Simulation summary

Within GGA-PBE, CsAgCl2 [Cmcm] is found to have a V/N of 31 A^3/atom. As measured, it has a volume of 29.84 Å³/atom (diffraction). A sheet of InS [C2/m] (2 layers) was studied in PBE+D3(BJ), where its VBM depth below vacuum equals 5.8 eV. Mg₂AsBr [R3m, #160] was studied in PET-MAD-S 1.6+D3(BJ) (machine-learned potential), where its polycrystalline shear modulus in the Voigt-Reuss-Hill approximation equals 13.63 GPa, its Hill Young's modulus EH equals 35.76 GPa, its C11 equals 64.82 GPa, its C12 equals 35.39 GPa, its C13 equals 12.98 GPa and its C33 equals 45.49 GPa. The (101̄0) facet of Mg₂SnZn₃S₃Se₃ [P31m, #157] (18.1-Å-thick slab) was studied in DFT-LDA (remark: doubtful: it includes the strain energy of another functional's geometry), where its surface energy σ equals 0.3 J/m2. Within GGA-PBEsol, the (0001) facet of C40 NbSi₂ [P6₄22, #181] (13.1-Å-thick slab) is found to have a nearest-neighbor distance averaged over all atoms of 2.566 Å, a geometric slab thickness excluding atomic radii of 11.01 Å and a shortest interatomic contact of 2.539 Å. In₃Ga₂As₅ [Imm2, #44] was studied in r²SCAN (remark: doubtful: the gap is so narrow that the bands may be inverted), where its electron band mass equals 0.02 mₑ. When Ga0.4In0.6As (alloy, F-43m) is measured, the electron mass is 0.038 m_e (300 K, n-type, n = 1e18 to 1e19 cm-3, infrared reflectivity). Within GGA-PBEsol, rock-salt ScN is found to have a lattice parameter along the a axis of 4.473 Å, a ρ_calc of 4.377 g/cm³, a nearest-neighbor distance averaged over all atoms of 2.236 Å and a shortest interatomic contact of 2.236 Å. Experimentally, it has a = 4.5 Å (rock salt) and a density of 4.21 g/cm³ (cubic, theoretical (fully dense) density). The (010) facet of MnP-type PdSi [Pnma, #62] (6.8-Å-thick slab) was studied in PET-OMat-S (machine-learned potential), where its surface energy σ equals 1.2 J/m2. Within WC, the (110) facet of SC16 GaAs (7.3-Å-thick slab) (remark: doubtful: it includes the strain energy of another functional's geometry) is found to have a surface energy σ of 0.7 J/m2. Measurements on GaAs (zinc-blende, F-43m) find a surface energy of 0.86 J/m² ((110) face). Within HSE06@PBE, Al2GeSiO7 [Cm] is found to have a theoretical VBM–CBM gap of 5.6 eV. Within GGA-PBE, KNa₂Cl₃ [Immm, #71] is found to have an electron band mass of 0.42 mₑ. Within PET-OMAD-S (machine-learned potential), PdSn₄ [Ccce, #68] is found to have a V/N of 23 A^3/atom. In experiments on it, the volume is 23.55 Å³/atom (diffraction).